Calculated properties

According to HSE06, BeSm2SrO5 (No. 17) (remark: 4f levels left out) has a calculated band gap of 5.41 eV.
At the HSE06 level, HfSeS (No. 156) shows a calculated band gap of 1.47 eV.
At the HSE06 level, AlGeSbO6 (No. 102) shows a calculated band gap of 3.92 eV.
In experiments on ZnF2 (P42/mnm), the band gap is 7.0 eV. At the G0W0 with spin-orbit coupling level, pyrite-type ZnF2 shows a calculated band gap of 7.79 eV.
According to HSE06, Al3AgTe5 (No. 9) has a calculated band gap of 2.22 eV.
According to r2SCAN, SrPtF6 (R-3m) has a calculated band gap of 3.10 eV.
Experimentally, Ba2ZrTiO6 (alloy, Pm-3m) has a band gap of 3.3 eV (diffuse reflectance). According to r2SCANh, Ba2ZrTiO6 (P4/mmm) has a calculated band gap of 3.07 eV.
At the PBE level, BaCa2I3Br3 (P21/m) shows a calculated band gap of 3.33 eV.
According to r2SCAN, Ga2Na2Se3 (No. 12) has a calculated band gap of 1.78 eV.
According to r2SCAN, Th2AcP2 (No. 129) has a calculated band gap of 0.00 eV.
According to HSE06, Au2SnBr2F4 (Fmmm) has a calculated band gap of 0.30 eV.
Experiment gives OsZrSi (Pnma) a band gap of 0 eV (a metal, no gap). According to r2SCAN, OsZrSi (No. 189) has a calculated band gap of 0.00 eV.
According to HSE06, ThS2 (P63mc) has a calculated band gap of 3.56 eV.
According to HSE06, LuTlTe2 (No. 166) has a calculated band gap of 0.99 eV.
At the r2SCAN level, AlCeSrO4 (No. 107) shows a calculated band gap of 0.85 eV.
At the r2SCAN+U level, MoFeSr3O7 (No. 107) shows a calculated band gap of 1.06 eV.
According to HSE06, RhGeAs (Pmn21) has a calculated band gap of 0.00 eV.
At the HSE06 level, Lu3LiO5 (No. 2) shows a calculated band gap of 5.86 eV.
At the r2SCAN+U level, Co2P2O7 (No. 12) shows a calculated band gap of 3.71 eV.
At the HSE06 level, FeTiBC (No. 63) shows a calculated band gap of 0.00 eV.
At the DD-r2SCANH with spin-orbit coupling level, LiSrH3 (P-3m1) shows a calculated band gap of 4.00 eV.
According to r2SCAN+rVV10, HgPbAg4O4 (No. 5) has a calculated band gap of 0.80 eV.
At the PBE level, Mn2MgF6 (No. 12) shows a calculated band gap of 2.29 eV.
According to r2SCAN, GaCaN (No. 129) has a calculated band gap of 0.00 eV.
According to r2SCAN, CuMgAs (No. 47) has a calculated band gap of 0.00 eV.
According to HSE06, AlKAs2S5 (No. 5) has a calculated band gap of 3.25 eV.
At the HSE06 level, beta-Cu4BaS3 shows a calculated band gap of 0.83 eV.
At the HSE06 level, LiSbS2 (No. 9) shows a calculated band gap of 0.42 eV.
Experimentally, ZrO2 (phase not stated) has a band gap of 5.7 eV (approximate). According to r2SCAN, ZrO2 (P4/n) has a calculated band gap of 3.96 eV.
When ZnCN2 (I-42d) is measured, the band gap is 4.32 eV (indirect gap). According to r2SCAN+D4, ZnCN2 (R-3m) has a calculated band gap of 2.53 eV.
According to r2SCAN+rVV10, Pd3Rb8Sb8 (No. 12) has a calculated band gap of 0.00 eV.
As measured, CrO2H (phase not stated) has an optical gap of 3.0 eV (n-type inner layer of passive film on Cr, pH 8.5 buffer, photocurrent spectroscopy). According to r2SCAN+rVV10, CrO2H (No. 76) has a calculated band gap of 1.82 eV.